Calculated properties

According to DFT-PBEsol, Pb3ZrNb2O9 (space group P4/mmm) (+1% biaxial strain in the (001) plane) has a density of states within about 0.4 eV of the Fermi level of 0.306 states/eV per atom, an energy relative to the unstrained cell of 2.855 meV/atom and a mean in-plane stress, positive in tension of 3.653 GPa.
At the BLYP level, LaFeS₃ (space group #160) (at a pressure of 4.5 GPa) shows a density of states within about 0.4 eV of the Fermi level of 0.644 states/eV per atom and a largest spin moment on one atom of 2.122 μB.
At the PBE+D3(BJ) level, TaPI (space group #187) (P6̄m2-ordered, unlike-pair fraction 35%) shows a density of states within about 0.4 eV of the Fermi level of 0.582 states/eV per atom and an energy relative to the P-6m2 order with 30% unlike pairs of -73.66 meV/atom.
At the DFT-PBEsol level, Zr₃Mn₈Si (space group #156) (-1.2% axial strain in the [0001] direction) shows a density of states within about 0.4 eV of the Fermi level of 1.221 states/eV per atom, a spin polarisation near the Fermi level of 1.43 %, a largest spin moment on one atom of 0.541 μB, an energy relative to the unstrained cell of 1.341 meV/atom and a uniaxial stress, positive in tension of -2.482 GPa.
According to BLYP, TaNbW₂Al₁₂ (space group #47) has a density of states within about 0.4 eV of the Fermi level of 0.395 states/eV per atom.
At the DFT (r2SCAN) level, MoFeB (space group #69) shows a density of states within about 0.4 eV of the Fermi level of 0.530 states/eV per atom and a largest spin moment on one atom of 2.570 μB.
According to DFT-PBEsol, NbV₃Se₈ (space group #12) has a density of states within about 0.4 eV of the Fermi level of 0.577 states/eV per atom, a spin polarisation near the Fermi level of 30.64 % and a largest spin moment on one atom of 1.251 μB.
According to optB86b-vdW, HfZr₄NbN₆ (space group #8) (+1.5% (001) biaxial strain) has a density of states within about 0.4 eV of the Fermi level of 0.365 states/eV per atom.
According to WC, NbMo₃Se₈ (space group #187) has a density of states within about 0.4 eV of the Fermi level of 0.217 states/eV per atom.
At the DFT (r2SCAN) level, Hf₃AlC₂ (space group #194) (lattice fixed to that of Ti₃AlC₂) shows a density of states within about 0.4 eV of the Fermi level of 0.236 states/eV per atom, a shear modulus (Hill average) of 186.8 GPa, a Young's modulus (Hill average) of 470.2 GPa, an elastic constant C11 of 571.6 GPa, an elastic constant C12 of 206.4 GPa and an elastic constant C13 of 209.7 GPa.
At the DFT-PBEsol level, HfTiN₂ (space group #156) (+1% strain along the [11̄00] axis, no transverse cell relaxation) shows a density of states within about 0.4 eV of the Fermi level of 0.351 states/eV per atom, an energy relative to the unstrained cell of 1.524 meV/atom and a uniaxial stress, positive in tension of 4.995 GPa.
At the DFT-PBEsol level, magnetite (Fe₃O₄) (space group #227) shows a density of states within about 0.4 eV of the Fermi level of 0.497 states/eV per atom, a spin polarisation near the Fermi level of -65.22 % and a largest spin moment on one atom of 3.480 μB. As measured, it has an ordered moment of 3.7 μB (powder, for Fe, 298 K, B (octahedral) site, room temperature uncertain).
At the DFT (r2SCAN) level, TaPt₂Si₃ (space group #26) (lattice fixed to that of VPt₂Si₃) shows a density of states within about 0.4 eV of the Fermi level of 0.251 states/eV per atom.
At the DFT-PBEsol level, Pd₄GeSi (space group #31) shows a density of states within about 0.4 eV of the Fermi level of 0.195 states/eV per atom.
At the DFT (r2SCAN) level, Li₂Ni₃SbO₈ (space group #166) shows a density of states within about 0.4 eV of the Fermi level of 0.338 states/eV per atom, a spin polarisation near the Fermi level of 99.99 % and a largest spin moment on one atom of 0.909 μB.
According to DFT-PBEsol, MnGa₄ (space group #229) (+2.4% (001) biaxial strain) has a density of states within about 0.4 eV of the Fermi level of 0.374 states/eV per atom, a largest spin moment on one atom of 1.121 μB and a mean in-plane stress, positive in tension of 4.562 GPa. Experiment gives MnGa4 (Im-3m) an ordered moment of 0.8 μB (for Mn, at 1.5 K, by neutron powder diffraction, on a polycrystal).
According to DFT-PBEsol, TaTi2C2Si (space group P3m1) (+3% shear strain between [1-100] and [11-20]) (remark: doubtful: the average over energy may be far from the value at the Fermi level itself, and can even change the other way) has a density of states within about 0.4 eV of the Fermi level of 0.327 states/eV per atom.
According to DFT (r2SCAN), Ti₃W₂VN₆ (space group #38) has a density of states within about 0.4 eV of the Fermi level of 0.379 states/eV per atom.
According to DFT (LDA), SnMo₂ReS₈ (space group #156) has a density of states within about 0.4 eV of the Fermi level of 0.284 states/eV per atom.
According to DFT-PBE, erlichmanite (OsS₂) (remark: doubtful) has a density of states within about 0.4 eV of the Fermi level of 0.056 states/eV per atom.
According to DFT (r2SCAN), Fe₅Pt₃Ni₄ (space group #6) (+2.4% (001) biaxial strain) has a density of states within about 0.4 eV of the Fermi level of 0.703 states/eV per atom, a spin polarisation near the Fermi level of -59.96 % and a largest spin moment on one atom of 3.232 μB.
According to vdW-DF-C09, HfWTi₂O₈ (space group #6) (-0.5% (001) biaxial strain) (remark: doubtful) has a density of states within about 0.4 eV of the Fermi level of 0.404 states/eV per atom.
According to DFT-PBE, WTiO₄ (space group #113) (+4.5% equibiaxial strain in (001), other strain components zero) (remark: doubtful: the average over energy may be far from the value at the Fermi level itself, and can even change the other way) has a density of states within about 0.4 eV of the Fermi level of 0.490 states/eV per atom.
According to DFT (r2SCAN), monoclinic Cu₆Sn₅ (-1.5% (001) biaxial strain) has a density of states within about 0.4 eV of the Fermi level of 0.308 states/eV per atom, an energy relative to the unstrained cell of 4.502 meV/atom and a mean in-plane stress, positive in tension of -2.663 GPa.
According to DFT (LDA), Y₅AsSe₃Te₃ (space group #156) (lattice fixed to that of Bi₅AsSe₃Te₃) has a density of states within about 0.4 eV of the Fermi level of 0.567 states/eV per atom.
According to PW91, Cu₄BiAs₃S₄ (space group #6) (remark: doubtful: the average over energy may be far from the value at the Fermi level itself, and can even change the other way) has a density of states within about 0.4 eV of the Fermi level of 0.124 states/eV per atom.
According to DFT (r2SCAN), Ta₄Al₃C₆ (space group #194) has a density of states within about 0.4 eV of the Fermi level of 0.176 states/eV per atom.
At the DFT-PBE level, Pt₃Ir₅Si₈ (space group #8) (lattice fixed to that of Pt₃Ni₅Si₈) shows a density of states within about 0.4 eV of the Fermi level of 0.201 states/eV per atom.
According to DFT (r2SCAN), Zr₃Ti₃C₂N₄ (space group #8) (+3% axial strain in the [010] direction) has a density of states within about 0.4 eV of the Fermi level of 0.338 states/eV per atom, an energy relative to the unstrained cell of 12.43 meV/atom and a uniaxial stress, positive in tension of 11.96 GPa.
At the DFT-PBE level, Ti₂NbVO₈ (space group #47) shows a density of states within about 0.4 eV of the Fermi level of 0.404 states/eV per atom, a spin polarisation near the Fermi level of 63.87 % and a largest spin moment on one atom of 1.254 μB.
According to r2SCAN+SOC, Hf₂Zr₃VN₆ (space group #5) (+1.5% axial strain in the [010] direction) has a density of states within about 0.4 eV of the Fermi level of 0.358 states/eV per atom.
At the DFT (LDA) level, NaGe5 (space group P-421m) (+1% uniaxial strain along [110]) shows a density of states within about 0.4 eV of the Fermi level of 0.201 states/eV per atom and a uniaxial stress, positive in tension of 1.303 GPa.